crystal & space group & case & expt. & method & remark & result \\
\hline
Pd5Cu3 & I4mm & - & - & r2SCAN & - & density 10.95 g cm⁻³; mean NN distance 2.610 Å; lattice constant a 3.820 Å; unit cell dimension c 15.02 Å; mean Pd-site bond distance (CN = 12) 2.714 Å \\
AlN & Fm-3m & - & AlN (F-43m): smallest direct gap 5.93 eV (film, spectroscopic ellipsometry) & rSCAN & - & calculated E$_{g}$^dir 6.484 eV \\
ScInPbCl$_{6}$ & P312, #149 & +1.5% uniaxial strain along [0001], other dimensions held & - & Hartree-Fock & - & calculated E$_{g}$^dir 10.22 eV \\
PtSeO$_{4}$ & Cmcm, #63 & - & - & DD-RSH-CAM & doubtful: the step to a band edge, which was taken from another method's bands, may not hold here & calculated electronic band gap 1.84 eV \\
Fe5PtPdNi & Amm2 & +0.5% biaxial strain in the (001) plane & - & r2SCAN & - & electronic density of states near the Fermi level (within about 0.2 eV) 0.665 states/eV per atom; spin polarization around the Fermi energy -60.87 %; highest spin magnetic moment among all atomic sites 3.002 μB \\
IrPt$_{4}$Ni$_{3}$ & I4/mmm, #139 & - & - & BEEF-vdW & - & net magnetization 0.36 μB per atom \\
hafnium sesquioxide (Hf$_{2}$O$_{3}$) & C2/m, #12 & - & - & r2SCAN & - & E$_{form}$ -3.03 eV/atom \\
Ag$_{4}$Al & R-3m, #166 & - & - & MACE-MPA-0 (machine-learned potential) & - & E$_{form}$ -0.02 eV/atom \\
InBiS$_{2}$ & R-3m, #166 & +2.4% biaxial strain in the (0001) plane & - & LDA & - & electronic density of states near the Fermi level (within about 0.2 eV) 0.157 states/eV per atom; average Fermi velocity 10.28 10⁵ m/s \\
Rb$_{3}$TeO$_{3}$F$_{3}$ & R3, #146 & on the lattice of Cs3TeO3F3 & - & r2SCAN & - & Voigt–Reuss–Hill shear modulus 9.75 GPa; modulus of elasticity (Hill average) 23.93 GPa; elastic modulus C$_{11}$ 32.51 GPa; elastic modulus C$_{12}$ 11.07 GPa; elastic modulus C$_{13}$ 9.08 GPa \\
magnesium telluride (MgTe) & P6$_{3}$/mmc, #194 & at 4 GPa & MgTe (wurtzite, P63mc) at ambient pressure: density 3.85 g/cm³ & r2SCAN & - & lattice constant a 4.744 Å; unit cell dimension c 5.986 Å; density 4.325 g cm⁻³; mean NN distance 2.739 Å; mean Mg-site bond distance (CN = 3) 2.739 Å \\
gold(III) chloride (AuCl$_{3}$) & P2$_{1}$/c, #14 & - & - & r2SCAN+D3(BJ) & - & median energy of optical excitations 4.519 eV \\